## InSbSe [Pnma]
r²SCAN results
shear modulus of elasticity: 16 GPa
Young's modulus of elasticity: 39 GPa

## Hf2CoAs [P21/m]
r²SCAN results
shear modulus of elasticity: 87 GPa
Young's modulus of elasticity: 219 GPa

## Cu2Se3SiTeZn [Cm, No. 8]
r²SCAN results
shear modulus of elasticity: 30 GPa
Young's modulus of elasticity: 79 GPa

## B2 FeRh [Pm-3m]
r²SCAN results
shear modulus of elasticity: 87 GPa
Young's modulus of elasticity: 229 GPa
experimental value: Young's modulus = 170 GPa (measured Young's modulus)

## SbSe3Y [P21/m, No. 11]
r²SCAN results
shear modulus of elasticity: 12 GPa
Young's modulus of elasticity: 31 GPa

## FeGa2Mn [P4/mmm, No. 123]
r2SCAN+rVV10 results
shear modulus of elasticity: 68 GPa
Young's modulus of elasticity: 172 GPa

## Sr2LaO3 [Immm]
r²SCAN results
shear modulus of elasticity: 60 GPa
Young's modulus of elasticity: 152 GPa

## Ti2WGa [P4/mmm]
r²SCAN results
shear modulus of elasticity: 78 GPa
Young's modulus of elasticity: 202 GPa

## copper(I) tetracyanoborate [P-43m, No. 215]
r2SCAN+rVV10 results
shear modulus of elasticity: 6 GPa
Young's modulus of elasticity: 18 GPa

## indium(II) telluride [P63/mmc, No. 194]
r2SCAN+rVV10 results
shear modulus of elasticity: 13 GPa
Young's modulus of elasticity: 33 GPa

## SbSeSi [P-1, No. 2]
r2SCAN+rVV10 results
shear modulus of elasticity: 13 GPa
Young's modulus of elasticity: 31 GPa

## I3La4Pb2 [P-3m1, No. 164]
r2SCAN+rVV10 results
shear modulus of elasticity: 15 GPa
Young's modulus of elasticity: 37 GPa

## Ga2Ta3 [P4/mbm, No. 127]
r²SCAN results
shear modulus of elasticity: 120 GPa
Young's modulus of elasticity: 301 GPa

## GaPt2Sb [P-6m2, No. 187]
r2SCAN+rVV10 results
shear modulus of elasticity: 47 GPa
Young's modulus of elasticity: 129 GPa

## Ag2Au4Ba [I4/mmm, No. 139]
r²SCAN results
shear modulus of elasticity: 19 GPa
Young's modulus of elasticity: 54 GPa

## CuGa3P2Se2 [P-4m2, No. 115]
r2SCAN+rVV10 results
shear modulus of elasticity: 42 GPa
Young's modulus of elasticity: 108 GPa